Volume: calculated and measured

TaPt3 (P21/m). Calculations give 15.09 Å³/atom with DFT-LDA, 15.37 Å³/atom with DFT (PBEsol), 16.11 Å³/atom with BEEF-vdW, 15.48 Å³/atom with r2SCANh, 15.92 Å³/atom with DFT (PBE), 15.49 Å³/atom with PBE0, 15.45 Å³/atom with vdW-DF-cx and 15.43 Å³/atom with HSE06 hybrid DFT. Experiment gives 15.35 Å³/atom (diffraction).

CuClF10 (P21/c). Calculations give 12.67 Å³/atom with r2SCAN+rVV10. Measurements give 14.78 Å³/atom (diffraction).

Na2VO2(PO4) (P21/c). Calculations give 13.48 Å³/atom with r2SCAN meta-GGA. Experiment gives 13.57 Å³/atom (296 K, diffraction).

C5H9Cl5MoNO2 (P21). Calculations give 12.91 Å³/atom with r2SCAN+rVV10. Measurements give 13.18 Å³/atom (100 K, diffraction).

α-Se2Br2. Calculations give 28.55 Å³/atom with rev-vdW-DF2, 29.91 Å³/atom with r2SCAN+rVV10 and 30.99 Å³/atom with r2SCAN+D4. Experiment gives 31.48 Å³/atom (diffraction).

Ho6FeBi2 (P-62m). Calculations give 27.03 Å³/atom with r2SCAN+rVV10. Measurements give 27.00 Å³/atom (diffraction).

C10H18Cu2N4O10 (P-1). Calculations give 8.85 Å³/atom with r2SCAN+rVV10. In the lab it is 9.18 Å³/atom (120 K, diffraction).

cotunnite-type PbF2. Calculations give 16.88 Å³/atom with DFT (PBE), 16.86 Å³/atom with PET-OMat-S (machine-learned potential), 16.61 Å³/atom with HSE06 hybrid DFT, 16.55 Å³/atom with PBE0, 15.73 Å³/atom with DFT (PBEsol), 15.76 Å³/atom with PET-OMAD-S (machine-learned potential), 15.96 Å³/atom with r2SCAN meta-GGA and 14.84 Å³/atom with DFT-LDA. In the lab it is 15.91 Å³/atom (diffraction) and 16.01 Å³/atom (diffraction).

C4H12N2O10Se2V2 (P21/c). Calculations give 9.16 Å³/atom with r2SCAN+rVV10. In the lab it is 9.34 Å³/atom (100 K, diffraction).

NiAs-type NiS. Calculations give 12.4 Å³/atom with DFT-LDA, 13.01 Å³/atom with HSE06 hybrid DFT, 13 Å³/atom with PBE+D2, 13.17 Å³/atom with r2SCAN meta-GGA, 13.33 Å³/atom with PET-OMat-S (machine-learned potential), 13.38 Å³/atom with DFT (PBE), 12.75 Å³/atom with DFT (PBEsol) and 14.54 Å³/atom with PBE0. Measurements give 13.60 Å³/atom (diffraction) and 13.71 Å³/atom (300 K, diffraction).

KPr(SeO4)2 (P21/c). Calculations give 15.01 Å³/atom with r2SCAN meta-GGA. In the lab it is 15.09 Å³/atom (diffraction).

TmCuW2O8 (P2/c). Calculations give 11.93 Å³/atom with r2SCAN meta-GGA and 12.18 Å³/atom with HSE06 hybrid DFT. In the lab it is 12.11 Å³/atom (diffraction).

Ca3VN3 (Cmcm). Calculations give 16.07 Å³/atom with DFT (PBE), 15.78 Å³/atom with HSE06 hybrid DFT, 15.82 Å³/atom with r2SCAN meta-GGA, 15.76 Å³/atom with r2SCANh, 16.03 Å³/atom with MACE-MPA-0 (machine-learned potential), 15.49 Å³/atom with DFT (PBEsol), 15.58 Å³/atom with r2SCAN+D3(BJ) and 16.08 Å³/atom with PET-OMat-S (machine-learned potential). Measurements give 16.02 Å³/atom (diffraction) and 16.04 Å³/atom (diffraction).

FeNb3S6 (P6322). Calculations give 17.86 Å³/atom with r2SCAN meta-GGA. Measurements give 17.53 Å³/atom (diffraction).

CaAg2 (Imma). Calculations give 24.71 Å³/atom with BEEF-vdW, 24.14 Å³/atom with HISS, 23.92 Å³/atom with HSE06 hybrid DFT, 21.47 Å³/atom with DFT-LDA, 22.3 Å³/atom with DFT (PBEsol), 23.01 Å³/atom with r2SCAN meta-GGA, 22.65 Å³/atom with r2SCAN+D3(BJ)-ATM and 22.58 Å³/atom with r2SCAN+rVV10. Measurements give 23.05 Å³/atom (diffraction).

CuGa2Cl8 (P21/c). Calculations give 25.46 Å³/atom with r2SCAN+rVV10 and 25.41 Å³/atom with r2SCAN+U+rVV10. Measurements give 26.94 Å³/atom (diffraction).